When orthorhombic ordered Hf₀.₂Ti₀.₈N (space group Immm, no. 71) (at 16 GPa) is calculated with revTPSS, the DOS near EF (about ±0.2 eV) is 0.375 states/eV per atom.
When Hf3Ti3N4O6 (space group Cm) (+1.2% biaxial strain in the (001) plane) is calculated with DFT (r2SCAN), the a-axis length is 10.21 Å, the b lattice parameter is 3.965 Å, the c is 10.16 Å, the crystal density is 6.710 g/cm³, the ⟨dNN⟩ is 1.991 Å and the distance from hafnium to the closest atom in its first coordination shell is 2.041 Å.
When a sheet of Cd2SSe is calculated with DFT (PBE), the calculated Eg (direct) is 1.654 eV.
We ran SevenNet-0 (machine-learned potential) on monoclinic TaWMo₂N₂ (tantalum tungsten molybdenum nitride) (space group P2₁/m, no. 11) (-1.5% uniaxial strain along [100]) and found that its volume is 12 Å³/atom.
We ran PBE+D3(BJ) on trigonal Sn₃S₅Se (space group P3m1, no. 156) (+1% uniaxial strain along [11-20]) and found that its calculated energy gap is 0.7 eV.
We ran MACE-MPA-0 (machine-learned potential) on trigonal TiMoN₂ (titanium molybdenum nitride) (space group P3̄m1, no. 164) (+3% uniaxial strain along [1-100]) and found that its energy relative to the unstrained structure is 11.43 meV atom⁻¹ and its σ_uniaxial (tensile > 0) is 11.95 GPa.
We ran PBE+D3(BJ) on hexagonal TiMoS₄ (titanium molybdenum sulfide) (space group P6̄m2, no. 187) and found that its Voigt–Reuss–Hill shear modulus is 30.94 GPa, its VRH Young's modulus is 78.20 GPa, its elastic stiffness constant C11 is 187.1 GPa, its elastic stiffness constant C12 is 59.53 GPa, its elastic stiffness constant C13 is 10.49 GPa and its elastic stiffness constant C33 is 58.74 GPa.
We ran DFT (PBE) on Ba3SiS (space group Pm-3m) and found that its E_f is -0.7 eV/atom.
We ran DFT (PBEsol) on GaAlB2N4 (space group P3m1) and found that its frequency of the lowest Γ-point optical mode (negative values denote imaginary frequencies) is 133.8 cm⁻¹, its direction-averaged optical dielectric constant is 5.192, its directionally averaged long-wavelength refractive index is 2.279 and its birefringence Δn (ne − no) is 0.042.
When rhombohedral Ca₃BN₂Br₃ (space group R32, no. 155) is calculated with DFT (PBEsol), the calculated energy gap is 3.2 eV.
When a 2D slab of gallium telluride is calculated with DFT (r2SCAN), the me* is 0.27 m0.
We ran DFT (PBE) on DyPtBi (space group F-43m) (remark: doubtful: the result may have an error that comes from the set-up or the analysis) and found that its DOS near EF (about ±0.2 eV) is 2.690 states/eV per atom, its Fermi velocity averaged over the Fermi surface is 0.581 10⁵ m/s and its spin polarisation near the Fermi level is -91.27 %.
We ran GW (G0W0@PBEsol) on cubic AlB₃N₄ (space group P4̄3m, no. 215) (+3% uniaxial strain along [111]) and found that its calculated energy gap is 5.0 eV.
We ran PET-MAD-S 1.6 (machine-learned potential) on tetragonal ordered Rb₀.₅Li₀.₅CdCl₃ (space group P4/mmm, no. 123) (at 3 GPa) and found that its volume is 26 Å³/atom.
When trigonal CdZn₂S₂Se (space group P3m1, no. 156) (on the lattice of MgZn2S2Se) is calculated with PBEsol+D3(BJ), the me* is 0.13 m0.
When orthorhombic ordered Cs₀.₅Rb₀.₅CrF₄ (space group Pmmn, no. 59) is calculated with PBE+U, the volume is 16 Å³/atom.
When LaMnO3 (space group Pnma) (+0.8% biaxial strain in the (001) plane) is calculated with DFT (PBEsol), the volume is 12 Å³/atom. When unstrained LaMnO3 (Pnma) is measured, the volume is 12.24 Å³/atom (298 K, diffraction).
We ran DFT (r2SCAN) on Pd2Ni6Ge7Si (space group Pm) (+0.5% biaxial strain in the (001) plane) and found that its longest Ni–X distance (X = first-shell neighbor) is 2.913 Å and its relative change in the (001) interplanar spacing is -0.515 %.
We ran DFT (r2SCAN) on PtPdSi (space group F-43m) (-3% uniaxial strain along [001]) and found that its DOS near EF (about ±0.2 eV) is 0.378 states/eV per atom, its Fermi velocity averaged over the Fermi surface is 7.828 10⁵ m/s, its energy relative to the unstrained structure is 2.479 meV atom⁻¹ and its σ_uniaxial (tensile > 0) is -4.412 GPa.
When orthorhombic boron nitride (space group Fmm2, no. 42) (-3% uniaxial strain along [010], other dimensions held) is calculated with DFT (LDA), the frequency of the lowest Γ-point optical mode (negative values denote imaginary frequencies) is 752.9 cm⁻¹.
We ran PBE+D3(BJ) on thortveitite-type magnesium pyrophosphate (-1.6% biaxial strain in the (001) plane) and found that its me* is 0.46 m0.
When LiAgB2C2 (space group Imm2) is calculated with SCAN, the calculated energy gap is 0.0 eV.
When a sheet of SnGeO2 is calculated with HSEsol, the calculated Eg (direct) is 3.099 eV.
When monoclinic ordered HgS₀.₁₂₅Se₀.₃₇₅Te₀.₅ (space group C2/m, no. 12) is calculated with PET-MAD-S 1.6 (machine-learned potential) (remark: without LO-TO splitting), the highest optical phonon frequency at Γ is 163 cm⁻¹.
When orthorhombic ordered GeS₀.₅Se₀.₅ (space group Pmn2₁, no. 31) (-1.5% biaxial strain in the (010) plane, other dimensions held) is calculated with DFT (LDA), the me* is 0.26 m0.
When monoclinic HfV₃Si₃Ge (space group Pm, no. 6) is calculated with PET-OMat-S (machine-learned potential), the Voigt–Reuss–Hill shear modulus is 74.64 GPa and the VRH Young's modulus is 193.3 GPa.
When trigonal ordered Ga₀.₅Al₀.₅N (space group P3m1, no. 156) (+2% biaxial strain in the (0001) plane, other dimensions held) is calculated with DFT (PBE), the ⟨dNN⟩ is 1.947 Å, the distance from aluminum to the closest atom in its first coordination shell is 1.920 Å and the longest Al–X distance (X = first-shell neighbor) is 1.955 Å.
We ran DFT (PBE) on τ-boride Zr₂Co₂₁B₆ and found that its DOS near EF (about ±0.4 eV) is 1.079 states/eV per atom, its spin polarisation near the Fermi level is -46.18 % and its maximum site-projected spin moment is 1.650 μ_B.
When rhombohedral InBNAs (space group R3m, no. 160) is calculated with DFT (r2SCAN) (remark: doubtful: it includes the strain energy of another functional's geometry), the E_f is -0.2 eV/atom.
When α-molybdenum trioxide (+2% uniaxial strain along [100]) is calculated with HSE06@PBE, the calculated Eg (direct) is 4.220 eV. Experiment gives MoO3 (orthorhombic alpha-MoO3, Pnma) a smallest direct gap of 3.2 eV (nanostructure, diffuse reflectance spectroscopy).
When rhombohedral ordered Ga₀.₄Al₀.₆As (space group R3m, no. 160) is calculated with BLYP, the me* is 0.04 m0.
We ran DFT (PBE) on orthorhombic Sr₄Co₅As₅ (strontium cobalt arsenide) (space group Cmcm, no. 63) and found that its E_f is -0.5 eV/atom.